According to PBE, VAl (P4/mmm) has a lattice parameter a of 2.667 Å, a lattice constant c of 4.017 Å, a ρ of 4.526 g/cm3 and an average nearest-neighbor distance of 2.667 Å.
At the PBEsol level, LiVF3 (R-3) (-1% equibiaxial strain in (0001)) shows a lattice parameter a of 4.780 Å, a lattice constant c of 15.19 Å, a ρ of 3.808 g/cm3, an average nearest-neighbor distance of 1.928 Å, a min. Li–1NN distance of 1.897 Å and a distance from Li to its farthest first-shell neighbor of 2.108 Å.
According to PBEsol, SiC (P63mc) (-1% equibiaxial strain in (0001)) has a lattice parameter a of 3.050 Å, a lattice constant c of 40.40 Å, a ρ of 3.274 g/cm3, an average nearest-neighbor distance of 1.872 Å, a min. Si–1NN distance of 1.871 Å and a distance from Si to its farthest first-shell neighbor of 1.892 Å. Experimentally, unstrained SiC (α (hexagonal), P63mc) has a density of 3.217 g/cm³.
According to PBE, Ti3HfCN3 (R3m) (-1% equibiaxial strain in (0001)) has a lattice parameter a of 3.055 Å, a lattice constant c of 30.23 Å, a ρ of 7.666 g/cm3, an average nearest-neighbor distance of 2.150 Å, a min. C–1NN distance of 2.141 Å and a distance from C to its farthest first-shell neighbor of 2.230 Å.
According to PBE, MnP-type NiGe (+0.75% equibiaxial strain in (001)) has a lattice parameter a of 5.434 Å, a lattice constant b of 3.504 Å, a lattice constant c of 5.797 Å, a ρ of 7.903 g/cm3, an average nearest-neighbor distance of 2.358 Å and a min. Ge–1NN distance of 2.358 Å. As measured, NiGe (Pnma) has a = 5.381, b = 3.428, c = 5.811 Å (on the paper's own axes).
At the PBE level, Ga2Al3BN6 (Cm) shows a lattice parameter a of 11.24 Å, a lattice constant b of 3.070 Å, a lattice constant c of 7.346 Å, a ρ of 4.279 g/cm3, an average nearest-neighbor distance of 1.805 Å and a lattice parameter β (conventional cell) of 105.2 °.
According to PBE+U, Li2MgMn3O8 (R-3m) has a lattice parameter a of 5.822 Å and a lattice constant c of 14.69 Å.
According to PBE, Hg5Se2Te3 (C2) (-3% equibiaxial strain in (001)) has a lattice parameter a of 14.09 Å, a lattice constant b of 6.318 Å, a lattice constant c of 10.15 Å, a ρ of 7.656 g/cm3, an average nearest-neighbor distance of 2.747 Å and a min. Hg–1NN distance of 2.700 Å.
According to PBE+D3(BJ), Ta2WMoSe8 (P3m1) (+1.5% [11-20] uniaxial strain) has a lattice parameter a of 3.353 Å, a lattice constant c of 25.31 Å, a ρ of 8.500 g/cm3, an average nearest-neighbor distance of 2.557 Å, a min. Mo–1NN distance of 2.536 Å and a distance from Mo to its farthest first-shell neighbor of 2.550 Å.
According to PBE, Nd3Co3Ga (Cmcm) has a lattice parameter a of 4.237 Å, a lattice constant b of 10.26 Å and a lattice constant c of 13.17 Å.
According to PBEsol, LiAgF4 (P21/c) has a lattice parameter a of 5.377 Å, a lattice constant b of 7.388 Å, a lattice constant c of 9.024 Å, a ρ of 3.946 g/cm3, an average nearest-neighbor distance of 1.913 Å and a lattice parameter β (conventional cell) of 116.4 °.
At the PBE level, Cd4SeTe3 (P3m1) shows a lattice parameter a of 4.606 Å, a lattice constant c of 15.07 Å, a ρ of 5.465 g/cm3 and an average nearest-neighbor distance of 2.796 Å.
At the r²SCAN level, Ta3Mo5 (Pmmm) shows a lattice parameter a of 3.208 Å, a lattice constant b of 4.497 Å, a lattice constant c of 9.130 Å, a ρ of 12.89 g/cm3, an average nearest-neighbor distance of 2.753 Å and a min. Ta–1NN distance of 2.737 Å.
At the PBEsol level, PbSi5N8 (R-3m) (+4.5% equibiaxial strain in (0001)) shows a lattice parameter a of 5.905 Å, a lattice constant c of 14.03 Å, a ρ of 5.404 g/cm3, an average nearest-neighbor distance of 1.902 Å, a min. Pb–1NN distance of 2.173 Å and a distance from Pb to its farthest first-shell neighbor of 2.173 Å.
At the r²SCAN level, W4Mo3N7 (P-6m2) (P-6m2 chemical order, 21% hetero-pairs) shows a lattice parameter a of 2.862 Å, a lattice constant c of 20.18 Å, a ρ of 13.01 g/cm3 and an average nearest-neighbor distance of 2.171 Å.
At the rev-vdW-DF2 level, Fe2SSe (P4mm) shows a lattice parameter a of 3.615 Å, a lattice constant c of 5.210 Å, a ρ of 5.433 g/cm3 and an average nearest-neighbor distance of 2.194 Å.